formula  space group  case  theory  remark  highest phonon wavenumber at q = 0 (without LO–TO splitting) [cm⁻¹]  measured
orthorhombic Cu2BaP4  #70  -  DFT (PBEsol)  without LO-TO splitting  441  -
tetragonal AlMn2Ge  #107  -1% [110] uniaxial strain  r2SCAN meta-GGA  without LO-TO splitting  440  -
tetragonal Cs2SeI4  #139  -2.4% (001) biaxial strain  r2SCAN meta-GGA  without LO-TO splitting  141  -
orthorhombic AgI  #67  -  r2SCAN+D3(BJ)  without LO-TO splitting  203  AgI (P63mc): highest zone-centre phonon = 112 cm⁻¹ (nanostructure, Raman scattering)
monoclinic BiLaLi2Te4  #10  -  PET-OMAD-S (machine-learned potential)  without LO-TO splitting  240  -
monoclinic GaAlIn4P2As4  #8  -0.75% (001) biaxial strain  HSE06 hybrid DFT  without LO-TO splitting  364  -
InGa3Al2Sb6  Cm  -  DFT (PBEsol)  without LO-TO splitting  313  -
rhombohedral Al2Ga5P3Sb4  #160  +1.5% (0001) biaxial strain  DFT (PBEsol)  without LO-TO splitting  427  -
tetragonal Al2CO  #122  -1% [100] uniaxial strain  r2SCAN meta-GGA  without LO-TO splitting  833  -
orthorhombic LaIBr2  #36  [100] axis strained by +2%, remaining dimensions unchanged  rVV10  without LO-TO splitting  153  -
tetragonal CdBeSe2  #122  -  PET-OMAD-S (machine-learned potential)  without LO-TO splitting  497  -
gamma-AlTi  #123  -  HSEsol  without LO-TO splitting  305  -